DFT results

Cs2U2O7 (space group C2/m)
functional: DFT-PBEsol
formation energy from the elements: -2.82 eV per atom
measured: formation enthalpy -3225.5 kJ/mol (single crystal, 298.15 K, recalculated with revised auxiliary data, solution calorimetry)

Hf7O10F8 (space group Pc)
functional: DFT-HSE06
formation energy from the elements: -3.73 eV per atom

LuCuSeS (space group P21/m)
functional: r²SCAN+D4
m_e*: 0.73 m0

ScTaS4 (space group P2/m)
functional: DFT-HSE06
calculated band gap: 0.73 eV

BaHSCl (space group C2/m)
functional: vdW-DF-cx
net spin moment: 0.00 μ_B/atom

K3BN2 (space group P4_2/mnm)
functional: r²SCAN+rVV10
net spin moment: 0.00 μ_B/atom

MoAs2Te2 (space group P3m1)
functional: DFT-r2SCAN
mean atomic volume: 27.6 Å^3/atom

Sr3In (space group Fm-3m)
functional: DFT-r2SCAN
density: 3.92 g cm⁻³
energy relative to the most stable decomposition products: 157 meV per atom
atomization energy per atom: 2.13 eV per atom
Fermi-level density of states: 0.68 per eV per atom

Cs2SbBr6 (space group Fm-3m)
functional: r²SCAN+rVV10, for the best-conducting or the mean polarisation
photon energy at which the interband ε_2 reaches 1 for the best-conducting or the mean polarization: 1.95 eV
lowest plasmon energy ħω_p (highest-conductivity or averaged polarization): 0.69 eV

YIO4 (space group P2/c)
functional: DFT-HSE06
calculated smallest direct band-gap energy E_g,dir: 3.47 eV
calculated E_g (with SOC): 3.29 eV
density: 5.86 g cm⁻³
energy relative to the most stable decomposition products: 179 meV per atom

K2SnGeSb2 (space group R3m)
functional: r²SCAN+rVV10, averaged at 300 K
⟨m_h*⟩: 0.36 m0

Ca2C (space group P4/mmm)
functional: linear response in r²SCAN
electron-phonon interaction constant λ: 0.23

BiPaO4 (space group I4_1/amd)
functional: DFT-r2SCAN
density: 10.21 g cm⁻³
energy relative to the most stable decomposition products: -38 meV per atom
atomization energy per atom: 6.17 eV per atom

KTlNb2O6 (space group R3m)
functional: r²SCAN, static, by perturbation theory
powder average of the second-order non-linear coefficient d at zero frequency: 17.43 pm/V
largest static nonlinear optical coefficient d for parallel polarisations: 22.77 pm/V

SrHg3 (space group P6_3/mmc)
functional: DFT-r2SCAN
density: 10.50 g cm⁻³
atomization energy per atom: 1.26 eV per atom
Fermi-level density of states: 0.47 per eV per atom

LiAgSn2Te3 (space group R3m), gap: HSE06, wavelength: 589, thickness: 500
functional: r²SCAN with independent particles and HSE06's gap
ε_∞ (IPA): 19.66

Rb2InSbO3 (space group R3m)
functional: DFT-HSE06
mean atomic volume: 24.0 Å^3/atom

Mo2SbS2 (space group P2_1/m)
functional: DFT-r2SCAN
net spin moment: 0.00 μ_B/atom

SnBrF3 (space group P4/nmm)
functional: DD-r²SCANH with spin-orbit coupling
excess of the smallest direct bandgap over the fundamental bandgap at the DD-r2SCANH level: 0.00 eV

InSiTe3 (space group R-3)
functional: r²SCAN+rVV10
m_e*: 0.40 m0

TlCl3 (space group C2/m)
functional: r²SCAN+rVV10
lowest optical phonon frequency: 38 cm-1
ω_max(Γ) with LO–TO splitting: 258 cm-1
total hyperbolic bandwidth: 75 cm-1
lowest IR-active phonon frequency: 80 cm-1

SrGeS2 (space group P21/m), pH: 7
functional: a Pourbaix diagram (r²SCAN, with tabulated energies of ions and oxides)
Gibbs free energy relative to the stable Pourbaix phases at 1.23 V and pH 7: 5.11 eV per atom
mole fraction of constituent elements other than O and H leached or evolved as gas at 1.23 V, pH 7: 100 %
volume of oxygen-bearing solid decomposition products relative to the original volume at 1.23 V and pH 7: 0.0

RbAu3Se2 (space group P-3m1)
functional: DFT-r2SCAN
static ε_r: 9.5

Hf3Pt3ZnSb2 (space group Imm2)
functional: DFT-HSE06
formation energy from the elements: -1.06 eV per atom